First-principles data

| Compound | Symmetry | System | Functional | Remark | Result | observed |
|---|---|---|---|---|---|---|
| NbP(110) surface | I4_1md | 7.0 Å film | PET-MAD-S 1.6 (machine-learned potential) | - | surface energy γ 2.21 J m-2 | - |
| CdMnBr2Cl2 | - | free-standing 2D crystal | HSE06 | - | maximum atom-resolved spin moment 4.487 μB | - |
| rutile VO2 | P42/mnm | (001) surface, 5.7 Å film | PBE+U | - | magnetic moment per atom 0.33 μ_B/atom | - |
| Ti2ReB2 | P4/mbm | - | PBEsol | - | length of lattice vector a 5.900 angstrom; c-axis lattice parameter 3.140 angstrom | a = 5.898, c = 3.189 Å (diffraction) |
| Nb2WMo2(0001) surface | R-3m | 9.2 Å film | PBEsol | - | density of states within about 0.2 eV of the Fermi energy 0.894 states/eV per atom | - |
| TaNbP4 | Cm | neutral tantalum-on-niobium antisite defect (Ta_Nb), 36-atom cell, from the pure elements | SevenNet-0 (machine-learned potential) | - | defect formation enthalpy ΔHf 0.11 eV | - |
| AlIn2GaAs4 | P-42m | Ge substituting for In, 1 in 8 | r2SCAN | - | length of lattice vector a 5.867 angstrom; c-axis lattice parameter 5.908 angstrom; mean distance between the dopant and its 4 nearest neighbours 2.533 angstrom; atomic volume change ΔΩ/Ω0 -0.341 % | - |
| CuIn2PS2 | I-4m2 | - | SCAN | - | calculated HOMO-LUMO gap 0.174 eV | - |
| BaPb3 | R-3m | (0001) surface, 5.7 Å film | r2SCAN | - | density of states within about 0.2 eV of the Fermi energy 0.439 states/eV per atom | - |
| Ge6Se7S5 | P1 | - | PBEsol+D3(BJ) | doubtful: it includes the strain energy of another functional's geometry | E_f -0.27 eV per atom | - |
| zinc-blende ZnS | F-43m | - | LDA | doubtful: it includes the strain energy of another functional's geometry | E_f -0.90 eV per atom | formation enthalpy -1.051 eV/atom (sphalerite, 298 K) |
| CaPbS2 | R-3m | scandium incorporated on the calcium sublattice (Sc_Ca), 1 in 7 | PBEsol | - | length of lattice vector a 4.030 angstrom; c-axis lattice parameter 20.40 angstrom; mean distance between the dopant and its 6 nearest neighbours 2.614 angstrom; atomic volume change ΔΩ/Ω0 -1.275 % | - |